Computed values

According to r²SCAN, As2HoRh3 in C2/m, no. 12 has a bulk modulus B0 of 173 GPa.
According to RPBE, the (0001) surface of CoTiO3 in R-3 has a DFT-RPBE CO adsorption energy of -0.46 eV.
At the HSE level, BeHg2Te3 in Cmc21, no. 36 shows a computed lowest direct bandgap of 1.16 eV.
According to r²SCAN, a neutral sulfur monovacancy in Pt5S4 in P21/c, no. 14 (sulfur chemical potential at its upper limit) has an E_f of 2.0 eV.
According to r²SCAN, the (101) facet of Si3Y in I4/mmm, no. 139 has a r2SCAN-calculated energy of nondissociative adsorption of N2 of -0.25 eV.
At the r2SCANh level, Ag8B8O31PoZn16 in Cm, no. 8 (nonmagnetic calculation) shows a computed energy gap of 1.0 eV.
At the r²SCAN level, IrSbSe4 in C2/m, no. 12 shows a crystal density of 6.85 g/cm³, a decomposition energy (negative if stable) of -36 meV per atom and a crystal binding energy relative to isolated atoms of 3.67 eV atom⁻¹.
At the HSE level, AgHg2InTe4 in I-42m, no. 121 shows a computed energy gap of 0.4 eV.
At the r²SCAN level, Ga3MgSc5 in P63/mcm, no. 193 (remark: the magnetic order is undecided) shows a largest atom-resolved magnetic moment of 0.28 μ_B, a magnetization of 0.09 T, an abs(P(EF)) of 66 % and an E(lowest non-FM order) − E(FM) of -1 meV per magnetic atom.
According to r2SCAN+rVV10, ordered Hg0.5Cd0.5O in C2/m, no. 12 has a volume of 15 Å³/atom. Experiment gives it a volume of 15.04 Å³/atom (diffraction).
According to r²SCAN, Al3C8V12 in P63/mcm, no. 193 has a crystal density of 5.28 g/cm³, a decomposition energy (negative if stable) of -12 meV per atom, a crystal binding energy relative to isolated atoms of 6.19 eV atom⁻¹ and a N(EF) of 0.45 per eV per atom.
According to GGA-PBEsol, Mg2Co3Si in R-3m has a bulk modulus B0 of 142 GPa.
At the r²SCAN level, the (102) facet of Ni3RuSi2 in Pmc21, no. 26 (remark: on the RuSi side of (102), next to Ni) shows an activation barrier Ea for H2S(ads) dissociation calculated with the r2SCAN functional of 0.13 eV, an EFS(H2S dissociation, adjacent fragments, r²SCAN) of -1.49 eV and a H2S dissociation TS energy (r2SCAN) of -0.802 eV.
At the r²SCAN level, Ta5W2 in R-3m, no. 166 shows a volume of 17 Å³/atom.
At the r2SCANh level, Ga2MgN4Sn in I-42m, no. 121 shows a net magnetic moment μ of 0.0 μB per atom.
According to r²SCAN, InNY3 in Pm-3m, no. 221 has a crystal density of 5.90 g/cm³, a decomposition energy (negative if stable) of -97 meV per atom, a crystal binding energy relative to isolated atoms of 5.09 eV atom⁻¹ and a N(EF) of 0.40 per eV per atom.
According to HSE, Ga15OsSe40 in P1, no. 1 has a computed energy gap of 1.4 eV.
At the r2SCAN0 level, Sr26PbO27 in Fm-3m shows a net magnetic moment μ of 0.0 μB per atom.
According to r²SCAN, As2CdK4 in R-3m, no. 166 has an E_form of -0.6 eV atom⁻¹.
At the r²SCAN level, CaLaCo4As4 in P4/mmm shows a surface energy for the energetically favored orientation and termination of 0.49 J/m^2.
At the r²SCAN level, the (101) facet of Ta3Tc in P4/mmm, no. 123 shows a surface energy of 3.1 J/m^2.
According to r²SCAN, NaOCN in R3m has a volume of 14 Å³/atom. When it is measured, the volume is 13.93 Å³/atom (diffraction).
At the HSE06, as a correction to r2SCAN+rVV10 level, the (010) facet of AgCd2GaSe4 in Cm, no. 8 shows a HSE06 depth of the valence band maximum below the vacuum level of 5.62 eV and an electron affinity χ of the lowest-energy surface calculated with HSE06 of 4.91 eV.
At the r2SCAN+rVV10 level, La2O2Se in P-3m1 (remark: no self-trapped carrier was found) shows a self-trapping energy EST of a hole of 0.00 eV.